compound, space group, case, functional, remark, result, measured
monoclinic Pt4BaAs6, #15, -, r2SCAN + spin-orbit coupling, "The undoped crystal's own electrons and holes change the coefficient by 10 μV/K or more up to 10¹⁸ per cm³ at 600 K and up to 10¹⁹ at 900 K, and the second set's often at heavier doping and lower temperature too. Those values, of which some even have their sign reversed, hang on the gap, and on giving electrons and holes the same relaxation time. r2SCAN usually makes a gap too narrow. HSE06 gives these bands a gap of 0.64 eV", undoped conductivity over relaxation time (300 K) 0.00041 ×10¹⁸ per Ω m s; undoped conductivity over relaxation time (600 K) 0.089 ×10¹⁸ per Ω m s; undoped conductivity over relaxation time (900 K) 0.70 ×10¹⁸ per Ω m s, -
Ca2Sn3O8, P63mc, at 600 K, DFT (r2SCAN), -, frequency below which heat is carried in 100 nm grains (50%) 72 cm-1; frequency below which heat is carried in 100 nm grains (90%) 240 cm-1, -
Be2Si2As3P, C2, electrons, r2SCAN + spin-orbit coupling, -, Seebeck coefficient at 600 K (doping 1e+18 per cm³) -564 μV/K; Seebeck coefficient at 600 K (doping 1e+19 per cm³) -369 μV/K; Seebeck coefficient at 600 K (doping 1e+20 per cm³) -192 μV/K; Seebeck coefficient at 600 K (doping 1e+21 per cm³) -74 μV/K, -
C40 CrSi2, P6222, -, DFT (r2SCAN), -, elastic constant (C11) 453 GPa; elastic constant (C12) 71.6 GPa; elastic constant (C13) 112 GPa; elastic constant (C33) 455 GPa; elastic constant (C44) 169 GPa, "C11 = 372.2 GPa (single crystal), C12 = 45.3 GPa (single crystal), C13 = 82.6 GPa (single crystal), C33 = 385.2 GPa (single crystal), C44 = 149.1 GPa (single crystal)"
orthorhombic ZnCdS2, #26, conduction electrons, r2SCAN + spin-orbit coupling, -, Seebeck coefficient at 600 K (doping 1e+18 per cm³) -366 μV/K; Seebeck coefficient at 600 K (doping 1e+19 per cm³) -180 μV/K; Seebeck coefficient at 600 K (doping 1e+20 per cm³) -57 μV/K, -
triclinic lithium tantalate (LiTaO3), #2, conduction electrons, r2SCAN + spin-orbit coupling, "The electrons are so heavy that they may hop rather than move in bands, which the calculation assumes", highest power factor over relaxation time (300 K) 20 ×10¹⁰ W/(m K² s); highest power factor over relaxation time (600 K) 22 ×10¹⁰ W/(m K² s); highest power factor over relaxation time (900 K) 21 ×10¹⁰ W/(m K² s), -
tetragonal HfGeTe, #129, -, r2SCAN + spin-orbit coupling, "The undoped crystal's own electrons and holes change the coefficient by 10 μV/K or more up to 10²¹ per cm³ at 300 K, up to 10²¹ at 600 K and up to 10²¹ at 900 K, and the second set's often at heavier doping and lower temperature too. Those values, of which some even have their sign reversed, hang on the overlap, and on giving electrons and holes the same relaxation time. r2SCAN can close a real gap. HSE06 gives these bands no gap", undoped carriers of each sign (300 K) 7e+20 per cm³; undoped carriers of each sign (600 K) 7.4e+20 per cm³; undoped carriers of each sign (900 K) 8e+20 per cm³, -
wurtzite-stannite MgCu2SiS4, -, holes in the valence band, r2SCAN + spin-orbit coupling, -, Seebeck coefficient at 900 K (doping 1e+18 per cm³) 755 μV/K; Seebeck coefficient at 900 K (doping 1e+19 per cm³) 557 μV/K; Seebeck coefficient at 900 K (doping 1e+20 per cm³) 361 μV/K; Seebeck coefficient at 900 K (doping 1e+21 per cm³) 182 μV/K, -